DFT results

## monoclinic Hf2S3Se (#8)
PBE0@PBE results
calculated smallest direct gap: 2.423 eV

## monoclinic Si5C3Ge2 (#5)
HSE06@PBE results
calculated smallest direct gap: 1.172 eV

## monoclinic magnesium zinc oxide MgZnO2 (#12), (010) surface, thickness t = 6.0 Å
HSEsol results
calculated smallest direct gap: 2.560 eV
experiment: MgZnO2 (alloy, P63mc): band gap 4.5 eV (film)

## orthorhombic cadmium zinc oxide CdZnO2 (#31), (100) surface, thickness t = 6.8 Å
HSE06@PBE results
calculated smallest direct gap: 2.422 eV

## corundum-type In2O3, (0001) surface, thickness t = 7.3 Å
PBE+D3 results
calculated smallest direct gap: 1.687 eV
experiment: bulk In2O3 (cubic, Ia-3): band gap 2.8 eV (direct)

## rhombohedral magnesium zinc oxide Mg3ZnO4 (#166), (11-20) surface, thickness t = 7.6 Å
HSE06+D3(BJ)-ATM results
calculated smallest direct gap: 2.736 eV

## zinc-blende InSb (#216), (110) surface, thickness t = 9.3 Å
PBE results
calculated smallest direct gap: 0.704 eV
experiment: bulk InSb (zincblende, F-43m): band gap 0.17 eV (300 K)

## rhombohedral mercury zinc sulfide HgZnS2 (#160), (11-20) surface, thickness t = 4.0 Å
HSE06@PBE results
calculated smallest direct gap: 2.869 eV